With SevenNet-0 (machine-learned potential), we obtain for Ba1 O6 Pb1 Sn2 (space group Pmm2, #25) a bulk modulus B of 126 GPa.
Calculations on Cd1 Fe4 O7 (space group C2/c, #15) with PBE+U yield a volume of 14 Å³/atom.
Calculations on Cs2ZnSnI6 (space group P4/m) with DFT (PBEsol) yield a directionally averaged hole effective mass (harmonic mean) of 0.252 m0.
As measured, LiBr (Fm-3m) has a volume of 20.81 Å³/atom (diffraction). Calculations on LiBr (lithium bromide) (space group I4/mmm, #139) with r2SCAN+rVV10 yield a volume of 24 Å³/atom.
Calculations on Au1 Pd1 (space group R3̄m, #166) (+1.6% (0001) biaxial strain) with DFT (PBEsol) yield a DOS near E_F (about ±0.2 eV) of 0.668 states/eV per atom, a mean carrier speed at the Fermi energy of 4.894 10⁵ m/s, a ΔE vs. the undeformed cell of 6.392 meV/atom and a mean in-plane normal stress in the tension-positive convention of 3.919 GPa.
With revPBE, we obtain for C1 In1 Mn3 (space group Pm3̄m, #221) (remark: doubtful) a volume of 13 Å³/atom.
With WC, we obtain for Ga2 N5 Sc2 Y1 (space group R3̄m, #166) a directionally averaged hole effective mass (harmonic mean) of 0.651 m0.
Calculations on Ta3VS10 (space group Amm2) with PET-MAD-S 1.6 (machine-learned potential) yield a softest optical mode frequency at q = 0 (negative if unstable) of -62.40 1/cm.
In the lab, CdGa2Se4 (I-4) shows a volume of 25.28 Å³/atom (diffraction). With PW91, we obtain for defect chalcopyrite cadmium selenogallate a volume of 27 Å³/atom.
Calculations on C1 Ge2 Si1 (space group Cm, #8) (+1.5% axial strain in the [001] direction) with GFN1-xTB (tight binding) yield a DOS near E_F (about ±0.2 eV) of 0.066 states/eV per atom, a ΔE vs. the undeformed cell of 1.918 meV/atom and a uniaxial tensile stress (negative in compression) of 2.260 GPa.
With DFT (PBEsol), we obtain for InGa2AlSb4 (space group P1) (P1 order with 56% unlike pairs) a heat of formation of -0.1 eV per atom.
With DFT (PBEsol), we obtain for ordered Cs₀.₅Rb₀.₅SnCl₃ (space group P4/mmm, #123) a mass per unit volume of 3.337 g/cm^3, a mean nearest-neighbor separation of 2.972 Å, a unit-cell parameter a of 5.498 Å, a lattice parameter c of 11.01 Å and a mean distance d_avg of the 6 nearest atoms from the Sn site of 2.750 Å.